Computed values

Formula & Space group & Case & Functional & Remark & Result & expt. \\
\hline
MnZnF4 & Pnc2 & - & r²SCAN+rVV10 & not the ground state & largest on-site spin moment 4.385 Bohr magnetons; relative energy E_rel (reference: P-1 structure) -1.03 meV atom⁻¹ & - \\
H4FeO2Cl2 & C2/m & uniaxial [001] strain of -1.5% & vdW-DF-cx & - & V/N 11.4 Å³/atom & unstrained H4FeO2Cl2 (C2/m): volume 12.57 Å³/atom (diffraction) \\
CdZn5Ga4 & R-3m & - & DFT (PBEsol) & - & frequency of the lowest Γ-point optical mode (negative values denote imaginary frequencies) 33.44 cm⁻¹ & - \\
Heusler TiNi2Al & - & (001) in-plane biaxial strain of +0.8% & MACE-MPA-0 (machine-learned potential) & - & ΔE vs. the undeformed cell 0.640 meV atom⁻¹; mean in-plane stress σ∥ (positive = tensile) 1.030 GPa & - \\
Au8Ag & I4/mmm & - & PET-OMat-S (machine-learned potential) & without LO-TO splitting & highest phonon wavenumber at q = 0 (without LO–TO splitting) 136 cm⁻¹ & - \\
CsIO3 & R3m & -0.8% biaxial strain in the (0001) plane & DFT (PBEsol) & without LO-TO splitting & highest phonon wavenumber at q = 0 (without LO–TO splitting) 703 cm⁻¹ & - \\
Mo3Ir2NiSi3 & P3m1 & on the lattice of Mo3Co2NiSi3 & PET-OMat-S (machine-learned potential) & - & Hill-averaged shear modulus GH 26.88 GPa; Young's modulus (Voigt–Reuss–Hill average) 78.30 GPa; C11 306.6 GPa; C12 289.6 GPa; C13 276.0 GPa; C33 420.7 GPa & - \\
Ca2LaYGa4Si4 & C2/m & - & r2SCAN meta-GGA & - & density of states within about 0.4 eV of the Fermi energy 0.330 states/eV per atom & - \\
LuAu2 & Cmmm & using the UAu2 cell parameters & WC & - & density of states within about 0.4 eV of the Fermi energy 0.616 states/eV per atom & - \\
Sc4Bi3Se & Cmmm & P = 4.5 GPa & r2SCAN meta-GGA & - & V/N 24.1 Å³/atom & - \\
Ti5Si & R32 & P = 5 GPa & r2SCAN meta-GGA & - & V/N 15.6 Å³/atom & - \\
In2B4PSb5 & P3m1 & +1.5% biaxial (0001) strain at constant perpendicular cell length & rev-vdW-DF2 & doubtful & ΔE vs. the undeformed cell 4.737 meV atom⁻¹ & - \\